First-principles data

[HSE06] Sc₄TlIn₃Se₈ (scandium thallium indium selenide) (No. 166): cell volume per atom = 25.8 Å³/atom
[PBEsol] Pb₂CdSeTe₂ (No. 156): cell volume per atom = 29.4 Å³/atom
[PBEsol] YGa2AlN4 (Pmm2): cell volume per atom = 12.5 Å³/atom
[PET-OMat-S (machine-learned potential)] Ca2NH (R-3m): cell volume per atom = 16.2 Å³/atom [expt.: Ca2NH (Fd-3m): volume 16.28 Å³/atom (293 K, diffraction)]
[EAM (force field)] intermetallic Pt₃AgCu₈ (No. 12): cell volume per atom = 12.4 Å³/atom
[PBEsol] BaCaCdPAs (No. 36): cell volume per atom = 26.7 Å³/atom
[r2SCAN] intermetallic Ti₈CoNi₃ (No. 12) (remark: doubtful: a missing or small moment may come from starting with too little spin, or none): cell volume per atom = 14.3 Å³/atom
[r2SCAN] Al₄B₂N₂As₃P (No. 1): cell volume per atom = 14.9 Å³/atom
[rev-vdW-DF2] GeSbTe₃ (No. 11): cell volume per atom = 30.4 Å³/atom
[MACE-MPA-0 (machine-learned potential)] intermetallic Fe₂Ni₃ (No. 12): cell volume per atom = 11.4 Å³/atom
[MACE-MPA-0 (machine-learned potential)] intermetallic Y₃Pt (No. 62): cell volume per atom = 28.0 Å³/atom
[Stillinger-Weber (force field)] HgZnS₂ (mercury zinc sulfide) (No. 160): cell volume per atom = 22.3 Å³/atom
[PBEsol] intermetallic Ru₂Ni₃Cu₂ (No. 166): cell volume per atom = 11.8 Å³/atom
[r2SCAN] intermetallic HfZrNb₄Al₈ (No. 123): cell volume per atom = 17.4 Å³/atom
[r2SCAN+D3(BJ)] intermetallic ZrAg₄ (No. 12): cell volume per atom = 17.8 Å³/atom
[r2SCAN+D3(BJ)] In₂AsSb (No. 129): cell volume per atom = 26.1 Å³/atom
[PBEsol] PtAuAg2 (P-6m2): cell volume per atom = 16.3 Å³/atom
[r2SCAN] intermetallic Ti₅Mn₄Cu (No. 123) (remark: doubtful): cell volume per atom = 13.8 Å³/atom
[EAM (force field)] Fe9PtPd2 (P-3m1): cell volume per atom = 12.4 Å³/atom
[MACE-MPA-0 (machine-learned potential)] CeY3S6 (P21/m): cell volume per atom = 23.9 Å³/atom
[HSE06] Ba₂SnSiS₆ (No. 5): cell volume per atom = 27.5 Å³/atom
[PET-OMAD-S+D3(BJ) (machine-learned potential)] NbVO₅ (niobium vanadium oxide) (No. 31): cell volume per atom = 12.8 Å³/atom
[PBEsol] Zr₂PdSe₆ (zirconium palladium selenide) (No. 12): cell volume per atom = 20.9 Å³/atom
[LDA] BaSrTaNbO₆ (No. 216): cell volume per atom = 13.1 Å³/atom
[MACE-MPA-0 (machine-learned potential)] Ga₄AlBN₄Sb₂ (No. 8): cell volume per atom = 15.2 Å³/atom
[PBEsol] TiTaVNbO₈ (No. 25): cell volume per atom = 17.8 Å³/atom
[PBEsol] Cd₃Hg₄STe₆ (No. 8): cell volume per atom = 32.8 Å³/atom
[r2SCAN] GdCr₂Si₂ (gadolinium chromium silicide) (No. 139) (remark: doubtful): cell volume per atom = 17.6 Å³/atom
[PET-MAD-S 1.6 (machine-learned potential)] Ba₃AsClBr₂ (No. 123): cell volume per atom = 40.3 Å³/atom
[PBEsol] In₄AlAs₄Bi (No. 8): cell volume per atom = 29.0 Å³/atom
[PET-OMat-S (machine-learned potential)] Ba4Pb2Bi5 (P2/m): cell volume per atom = 40.0 Å³/atom
[HSE06] intermetallic Nb₂TaAu₂ (No. 69): cell volume per atom = 17.5 Å³/atom